{"formula": "tetragonal ZrGe₂CuN", "sg": "#123", "xc": "PET-OMAD-S (machine-learned potential)", "remark": "without LO-TO splitting", "maximum zone-center phonon frequency (no LO-TO splitting) [cm-1]": 552}
{"formula": "cubic AcSCl", "sg": "#216", "case": "ε_biax = -1% in the (111) plane", "xc": "GGA-PBEsol", "remark": "without LO-TO splitting", "maximum zone-center phonon frequency (no LO-TO splitting) [cm-1]": 227}
{"formula": "Cd3HgMn2Te6", "sg": "P3m1", "case": "on the lattice of Cd3HgZn2Te6", "xc": "GGA-PBEsol", "remark": "without LO-TO splitting", "maximum zone-center phonon frequency (no LO-TO splitting) [cm-1]": 204}
{"formula": "ScGa2Al2N5", "sg": "R3m", "xc": "SevenNet-l3i5 (machine-learned potential)", "remark": "without LO-TO splitting", "maximum zone-center phonon frequency (no LO-TO splitting) [cm-1]": 758}
{"formula": "rhombohedral SrBaNCl", "sg": "#160", "xc": "r²SCAN", "remark": "without LO-TO splitting", "maximum zone-center phonon frequency (no LO-TO splitting) [cm-1]": 385}
{"formula": "cubic AlZnRh₂", "sg": "#225", "xc": "HISS", "remark": "without LO-TO splitting", "maximum zone-center phonon frequency (no LO-TO splitting) [cm-1]": 306}
{"formula": "TiRhCu", "sg": "I4mm", "xc": "MACE-MPA-0 (machine-learned potential)", "remark": "without LO-TO splitting", "maximum zone-center phonon frequency (no LO-TO splitting) [cm-1]": 242}
{"formula": "cubic ZnTe", "case": "2 GPa", "experimental value": "ZnTe (zinc blende, F-43m) at ambient pressure: highest zone-centre phonon = 177 cm⁻¹ (single crystal, 300 K, off-resonance Raman)", "xc": "GGA-PBEsol", "remark": "without LO-TO splitting", "maximum zone-center phonon frequency (no LO-TO splitting) [cm-1]": 193}
{"formula": "Nb6As5P", "sg": "P-62m", "case": "on the lattice of Mo6As5P", "xc": "r²SCAN", "remark": "without LO-TO splitting", "maximum zone-center phonon frequency (no LO-TO splitting) [cm-1]": 400}
{"formula": "Ga5P3Sb2", "sg": "R3m", "xc": "GGA-PBEsol", "remark": "without LO-TO splitting", "maximum zone-center phonon frequency (no LO-TO splitting) [cm-1]": 354}
{"formula": "tetragonal Hg₂CdMgSe₄", "sg": "#121", "case": "+1.6% uniaxial deformation along [100], cell otherwise fixed", "xc": "GGA-PBEsol", "remark": "without LO-TO splitting", "maximum zone-center phonon frequency (no LO-TO splitting) [cm-1]": 263}
{"formula": "cubic TiBa₂LiO₆", "sg": "#225", "xc": "SOGGA", "remark": "doubtful; without LO-TO splitting", "maximum zone-center phonon frequency (no LO-TO splitting) [cm-1]": 630}
{"formula": "rhombohedral Sb₃Se₂", "sg": "#166", "case": "ε_biax = -1.2% in the (0001) plane", "xc": "HSE06", "remark": "without LO-TO splitting", "maximum zone-center phonon frequency (no LO-TO splitting) [cm-1]": 189}
{"formula": "tetragonal Al₄AsO₃", "sg": "#139", "xc": "HSE06", "remark": "without LO-TO splitting", "maximum zone-center phonon frequency (no LO-TO splitting) [cm-1]": 758}
{"formula": "Ge3Si6C", "sg": "R3m", "xc": "PET-OMAD-S (machine-learned potential)", "remark": "without LO-TO splitting", "maximum zone-center phonon frequency (no LO-TO splitting) [cm-1]": 727}
{"formula": "tetragonal Al₂CdO₄", "sg": "#111", "xc": "GGA-PBEsol", "remark": "doubtful: two programs disagree under PBEsol; without LO-TO splitting", "maximum zone-center phonon frequency (no LO-TO splitting) [cm-1]": 715}
{"formula": "tetragonal AgIr₂In₃", "sg": "#123", "xc": "LDA", "remark": "without LO-TO splitting", "maximum zone-center phonon frequency (no LO-TO splitting) [cm-1]": 196}
{"formula": "tetragonal B₂NP", "sg": "#122", "xc": "GGA-PBEsol", "remark": "without LO-TO splitting", "maximum zone-center phonon frequency (no LO-TO splitting) [cm-1]": 924}
{"formula": "Hf2ZrS3Te3", "sg": "P3m1", "xc": "r2SCAN+rVV10", "remark": "without LO-TO splitting", "maximum zone-center phonon frequency (no LO-TO splitting) [cm-1]": 311}
{"formula": "tetragonal Ni₂Co₂GeSi", "sg": "#99", "xc": "MACE-MPA-0 (machine-learned potential)", "remark": "without LO-TO splitting", "maximum zone-center phonon frequency (no LO-TO splitting) [cm-1]": 387}
{"formula": "cubic TlRuBa₂O₆", "sg": "#225", "case": "same cell size and shape as Ba₂RuAlO₆", "xc": "r²SCAN", "remark": "without LO-TO splitting", "maximum zone-center phonon frequency (no LO-TO splitting) [cm-1]": 953}
{"formula": "Ti6Mn3Al2Tl", "sg": "Cmmm", "xc": "GGA-PBEsol", "remark": "without LO-TO splitting", "maximum zone-center phonon frequency (no LO-TO splitting) [cm-1]": 337}
{"formula": "L12 Rh₃Ta", "xc": "LDA", "remark": "without LO-TO splitting", "maximum zone-center phonon frequency (no LO-TO splitting) [cm-1]": 234}
{"formula": "CoCN2", "sg": "P63/mmc", "xc": "r²SCAN", "remark": "without LO-TO splitting", "maximum zone-center phonon frequency (no LO-TO splitting) [cm-1]": 1990}